First-principles data

Stillinger-Weber (force field) run on trigonal ordered ZnSe₀.₅Te₀.₅ (P3m1), (10-10) biaxial strain, ε = -2% finished: strain energy = 8.658 meV/atom, average in-plane stress (σ_xx + σ_yy)/2 (tensile > 0) = -2.800 GPa
PET-OMAD-S (machine-learned potential) run on rhombohedral TaTiCSi (R3m) finished: G_VRH = 54.44 GPa, VRH-averaged elastic modulus E = 148.4 GPa, elastic stiffness coefficient c11 = 277.6 GPa, elastic stiffness coefficient c12 = 118.0 GPa, elastic stiffness coefficient c13 = 130.1 GPa, elastic stiffness coefficient c33 = 316.4 GPa
PBE run on TiNbN2 (Fd-3m) finished: D_calc = 6.873 g/cm^3, average nearest-neighbor distance = 2.148 Å, lattice parameter a = 8.673 Å
PW91 run on tetragonal HfO₂ (P4₂/nmc) (remark: doubtful: it includes the strain energy of another functional's geometry) finished: ΔE vs. fluorite phase = -36.25 meV/atom
PBE run on Sb₂SeTe₂, nanosheet finished: softest optical mode frequency at q = 0 (negative if unstable) = 50.08 cm-1
PBE run on hexagonal Nd₄Fe₁₆B₃C (P-6m2) finished: lattice parameter a = 5.146 Å, unit-cell edge length c = 13.97 Å
PBE run on monoclinic CdZn₂Te₃ (Cm), ordered Cm structure with 39% unlike-atom pairs finished: formation energy per atom = -0.44 eV/atom
PBEsol run on Cu4ClI3 (Cm), +3.6% shear strain between [001] and [010] finished: average nearest-neighbor distance = 2.444 Å, distance from chlorine to the closest atom in its first coordination shell = 2.329 Å, maximum distance from Cl to its first-shell neighbors = 2.421 Å
PBEsol run on orthorhombic ordered Hf₀.₂₅Zr₀.₇₅O₂ (Cmmm) finished: mean atomic volume = 12.7 Å^3/atom
PET-OMat-S (machine-learned potential) run on WMn2Al (Fm-3m) finished: formation energy per atom = -0.24 eV/atom
PBE+D3(BJ) run on trigonal ordered AlSe₀.₅S₀.₅ (P-3m1) finished: lattice parameter a = 3.639 Å, unit-cell edge length c = 16.00 Å, D_calc = 2.986 g/cm^3, average nearest-neighbor distance = 2.384 Å
GW (G0W0 from PBE) run on cubic perovskite KNbO₃, uniaxial strain ε = -1.2% along [111] finished: theoretical energy band gap = 2.34 eV
PBEsol run on monoclinic MgHg₃Zn₄S₈ (Pm) finished: formation energy per atom = -0.62 eV/atom
PBE run on trigonal NbSiC₂ (P3m1), ε_biax = +2% in the (0001) plane, all other strains zero finished: average nearest-neighbor distance = 1.990 Å, distance from carbon to the closest atom in its first coordination shell = 1.921 Å, maximum distance from C to its first-shell neighbors = 2.169 Å
MACE-MPA-0 (machine-learned potential) run on Pb5C4Ge (R3m), at 0.5 GPa finished: mean atomic volume = 20.9 Å^3/atom
PBE+U run on monoclinic Li₂Cr₃O₇ (P2₁/m) finished: lattice parameter a = 7.612 Å, length of lattice vector b = 3.701 Å, unit-cell edge length c = 9.204 Å, β (conventional cell) = 97.70 deg
PBE run on GaAlSeO6 (P-421m) finished: m_e* = 0.26 m₀
B3LYP run on w-BN (P6₃mc) finished: theoretical lowest direct bandgap = 10.38 eV [experimental value: BN (hexagonal (layered), P63/mmc): smallest direct gap = 6.42 eV (film, 300 K, photocurrent excitation spectroscopy)]
PBE run on rhombohedral RhCo₃Si₄ (R3) finished: softest optical mode frequency at q = 0 (negative if unstable) = 151.0 cm-1
r2SCAN run on trigonal ordered WSe₀.₂₅Te₁.₇₅ (P3m1) finished: theoretical energy band gap = 0.56 eV
PBE run on tetragonal CaLaGaO₄ (I4mm) finished: formation energy per atom = -2.69 eV/atom
MACE-MPA-0 (machine-learned potential) run on monoclinic CsAuBr₂Cl (Cm) (remark: without LO-TO splitting) finished: highest optical phonon frequency at Γ = 304 cm-1
PET-OMat-S (machine-learned potential) run on tetragonal MgMnGe (P4/nmm), uniaxial strain ε = -1.5% along [001] finished: strain energy = 1.389 meV/atom, σ (uniaxial, tension positive) = -1.867 GPa
r2SCAN run on In6SbAs2P3 (P31m) finished: theoretical energy band gap = 0.27 eV